First-principles data

PBE predicts that HfNbSiGeO₈ (space group I4̄m2) has an electronic density of states near the Fermi level (within about 0.4 eV) of 0.324 states/eV per atom.

PBE0 predicts that Zn₃S₂Se (space group P3m1) has a computed widest gap in the density of states around EF of 3.132 eV and a computed highest occupied to lowest unoccupied eigenvalue gap of 3.132 eV.

HSE06 predicts that 3C-silicon carbide has a computed widest gap in the density of states around EF of 2.254 eV and a computed highest occupied to lowest unoccupied eigenvalue gap of 2.254 eV. Experimentally, it has a band gap of 2.2 eV (3C, 298 K).

PBE predicts that L12 TiCo₃ (111) (film thickness 8.2 Å) (remark: doubtful) has a vacuum work function of 4.43 eV.

r2SCAN predicts that La3TiO6 (space group P-62m) has a magnetic moment of 0.08 μB per atom.

PBE gives C54-titanium disilicide (001) (film thickness 4.3 Å) (remark: doubtful: it includes the strain energy of another functional's geometry) a surface energy per unit area of 1.82 J m-2.

PBEsol gives CuAl₃ (space group C2/m) a minimum interatomic distance of 2.632 Å.

r2SCAN predicts that ordered Mg₀.₂₅Zn₀.₇₅O (space group Cm) has an electron effective mass of 0.25 m_0.

LDA gives In₈O₁₁N (space group P1) (distant dopant pair) a net spin magnetisation per cell of 2 μB and a maximum atom-resolved spin moment of 0.549 μB.

PBE predicts that Zr₂CN (space group R3̄m) (remark: doubtful: it includes the strain energy of another functional's geometry) has an enthalpy of formation of -1.51 eV atom⁻¹.

rev-vdW-DF2 predicts that a 2D slab of Ge₄SSeTe₂ (space group Pm) (1-layer) (remark: doubtful) has an E_vac − E_CBM of 3.93 eV.

PBE predicts that YbBiSb (010) (space group Amm2) (film thickness 9.1 Å) (remark: doubtful) has an electronic density of states near the Fermi level (within about 0.2 eV) of 1.027 states/eV per atom.

PBEsol gives ThCr2Si2-type SrCo₂P₂ an electronic density of states near the Fermi level (within about 0.2 eV) of 0.725 states/eV per atom, a spin polarization P close to the Fermi level of 29.39 % and a maximum atom-resolved spin moment of 0.311 μB.

r2SCAN gives Cs₂PtC₂ (112̄0) (space group P3̄m1) (film thickness 5.8 Å) an ionisation energy of 1.03 eV.

HSE06@PBE gives magnesium tantalate (space group P4₂/mnm) a computed smallest valence-to-conduction band gap at the same k-point of 4.711 eV. In experiments on MgTa2O6 (P42/mnm), the optical gap is 4.28 eV (at an unstated temperature, from the absorption edge in transmission, on a single crystal).

PBEsol predicts that titanium monosilicide (100) (space group Cmmm) (film thickness 5.4 Å) (remark: doubtful) has an electronic density of states near the Fermi level (within about 0.2 eV) of 0.913 states/eV per atom.